Calculated properties

Task: estimate the MACE-MPA-0 (machine-learned potential) result for W3Mo2V (space group P4/mmm, tetragonal) (keeping the VNb2W3 lattice).
Answer: minimum optical phonon frequency ω_min at the Γ point (imaginary modes negative) 77.40 cm^-1

Task: estimate the r²SCAN result for CdHg3TeSSe2 (space group Amm2) (remark: without LO-TO splitting).
Answer: highest optical phonon frequency at Γ 228 cm^-1

Task: estimate the r²SCAN result for In3Na2Br2Cl3 (space group Cm, monoclinic).
Answer: mean Br–neighbor distance (6 nearest neighbors) 3.120 Å and mean Cl–neighbor distance (6 nearest neighbors) 3.110 Å

Task: estimate the r²SCAN result for Sn3Ge2C (space group I-4m2) (-1% uniaxial strain along [001]) (remark: without LO-TO splitting).
Answer: highest optical phonon frequency at Γ 447 cm^-1

Task: estimate the PET-OMAD-S (machine-learned potential) result for Pb2MgSnTe4 (space group P2/m).
Answer: minimum optical phonon frequency ω_min at the Γ point (imaginary modes negative) 29.29 cm^-1

Q: What does HSE03 give for GeSi7C2 (space group R3m, rhombohedral) (-3% (0001) biaxial strain, out-of-plane dimension fixed)?
A: The DOS within ~0.2 eV of E_F is 0.092 states/eV per atom, the E_strained − E_unstrained is 23.82 meV per atom and the mean in-plane stress (negative in compression) is -7.814 GPa.

Q: What does r²SCAN give for ZnAl2SnN4 (space group I-4)?
A: The minimum optical phonon frequency ω_min at the Γ point (imaginary modes negative) is 173.6 cm^-1, the relative permittivity ε_r (electronic contribution, averaged over directions) is 5.284, the n_avg (long-wavelength limit, mean over directions) is 2.299 and the birefringence Δn (n_e − n_o) is -0.016.

Task: estimate the PET-MAD-S 1.6 (machine-learned potential) result for RbMgP (space group P4/nmm).
Answer: atomic volume 27 Å3/atom

Task: estimate the r²SCAN result for NiPt2Au9 (space group C2/m) (-1.5% biaxial strain in the (001) plane) (remark: without LO-TO splitting).
Answer: highest optical phonon frequency at Γ 169 cm^-1

Experiment gives ZnGeP2 (I-42d) a volume of 20.05 Å³/atom (diffraction).
Q: What does GGA-PBEsol give for chalcopyrite ZnGeP2 (space group I-42d, tetragonal)?
A: The atomic volume is 20 Å3/atom.

Task: estimate the r²SCAN result for InBPAs (space group P3m1).
Answer: bulk modulus B_0 84 GPa

Task: estimate the r²SCAN result for Ti3Ta5C4 (space group Cm, monoclinic).
Answer: DOS within ~0.4 eV of E_F 0.589 states/eV per atom and maximum zone-centre phonon frequency ω_max of the modelled cell 710.4 cm^-1